GeSeTe (P21/m) was studied in r2SCAN+rVV10, where its mean interlayer spacing ⟨d⟩ equals 5.124 Å.
Within GGA-PBEsol, Ta_Hf in HfPd6Al (P4/mmm) (site fraction 1/4) is found to have a density of states within about 0.4 eV of the Fermi energy of 0.426 states/eV per atom.
Within r2SCAN+rVV10, a (110)-oriented surface of Ta3Au (P4/mmm) (t_film = 4.8 Å) is found to have a density of states within about 0.2 eV of the Fermi energy of 0.960 states/eV per atom.
Se_Sb^{0} (site 1 of 2) in Sc5Sb4Se (Immm) (30-atom supercell, elemental reference states) was studied in PET-OMat-S (machine-learned potential), where its ΔE_f equals -1.22 eV.
Within HISS, the (110) surface of Nb3Ru4Al (P4/mmm) (8.7 Å film) is found to have a theoretical bandgap of 0.00 eV.
Within r²SCAN, Mg2Cd2Se3Te (R3m) is found to have a lattice parameter a of 4.352 Å and a c lattice constant of 42.63 Å.
Pd5SnAs2 (Immm) was studied in PET-MAD-S 1.6 (machine-learned potential), where its ΔH_f equals -0.38 eV atom⁻¹.
A (10-10)-oriented surface of CsInBr3 (R-3) (t_film = 9.4 Å) was studied in GAM, where its VBM depth below vacuum equals 5.32 eV.
N substituting for O (site 5 of 5) in NaTePO5 (P-1) (1 in 20) was studied in HSE, where its lattice parameter a equals 5.798 Å, its cell parameter along the b axis equals 6.595 Å, its c lattice constant equals 7.009 Å, its average distance from the dopant site to its nearest neighbor equals 1.656 Å and its relative variation of the volume per atom equals 0.658 %.
A (11-20)-oriented surface of TiAuAl (P-6m2) (t_film = 8.7 Å) was studied in MS-B86bl, where its work function equals 4.45 eV.
Ge_Pd^{0} (4-fold site) in CaPd2GaGe (P4/nmm) (30-atom supercell, elemental reference states) was studied in BEEF-vdW (remark: doubtful: it includes the strain energy of another functional's geometry), where its ΔE_f equals 1.06 eV.
Ga7BAs4Sb4 (Amm2) was studied in HSE, where its theoretical largest E_g near the Fermi energy equals 0.774 eV and its theoretical E_gap (HOMO-LUMO) equals 0.774 eV.
A (100)-oriented surface of Ti2TaNbN4 (I4/mmm) (t_film = 10.8 Å) was studied in r²SCAN, where its work function equals 2.89 eV.
Within vdW-DF2, TaFeB (P-62m) is found to have a density of states within about 0.2 eV of the Fermi energy of 0.620 states/eV per atom.
BeCdSn2P4 (I-4) was studied in r²SCAN, where its ΔH_f equals -0.21 eV atom⁻¹.
Within DD-r2SCANH, O_Cl in Cs2SeF2Cl4 (I4/mmm) (site fraction 1/16) is found to have a theoretical E_gap (HOMO-LUMO) of 2.788 eV, a cell spin magnetic moment of 1 Bohr magnetons and a maximum local spin moment of 0.281 Bohr magnetons.
Within GGA-PBEsol, Co substituting for Fe (site 2 of 3) in Hf6Fe5Rh (C2/m) (1 in 10) is found to have a density of states within about 0.4 eV of the Fermi energy of 0.649 states/eV per atom, a spin polarisation near the Fermi level of 24.95 %, a cell spin magnetic moment of 2.983 Bohr magnetons and a maximum local spin moment of 0.916 Bohr magnetons.
Measurements on MnO2 (rutile, P42/mnm) find an ordered moment of 2.34 μB (for Mn, neutron scattering). Measurements on MnO2 (β) find a band gap of 0.26 eV (thermal gap from intrinsic conduction, intrinsic conductivity vs temperature). lambda-manganese dioxide was studied in r2SCANh (remark: not the ground state), where its theoretical largest E_g near the Fermi energy equals 2.689 eV, its theoretical E_gap (HOMO-LUMO) equals 2.689 eV and its maximum local spin moment equals 2.780 Bohr magnetons.
Within HSE, a (11-20)-oriented surface of MgHgZn2S4 (R3m) (t_film = 9.8 Å) is found to have a specific surface energy of 0.35 J m⁻².
A neutral Sb vacancy in NaBa3SbO6 (R-3c) (44-atom cell) was studied in PBEsol+SOC, where its cell spin magnetic moment equals 4.985 Bohr magnetons, its maximum local spin moment equals 0.572 Bohr magnetons and its highest atom-resolved orbital moment m_L in absolute value equals 0.002 Bohr magnetons.
Within r²SCAN, Hg2ZnSTe2 (Cm) (remark: doubtful: the k-points may have missed a band edge, or a crossing of bands) is found to have a theoretical E_gap (HOMO-LUMO) of 0.066 eV.
Ni4InAuZn2 (Cmmm) was studied in PET-OMat-S (machine-learned potential) (remark: doubtful: the cell and its end members may not have kept one structure), where its mixing energy relative to Ni2AuZn and Ni2InZn in the I4/mmm structure equals -7.448 meV atom⁻¹.
Within GGA-PBEsol, Ga3Al3B2P8 (R3m) is found to have an elastic constant C13 of 50.44 GPa, an elastic constant C33 of 216.8 GPa, an elastic constant C44 of 48.28 GPa, a VRH Poisson's ratio of 0.259 and an empirically estimated Vickers hardness of 8.317 GPa.
Within r2SCAN+rVV10, InSeO3F (P21/m) is found to have a volume per atom of 14.8 Å³/atom.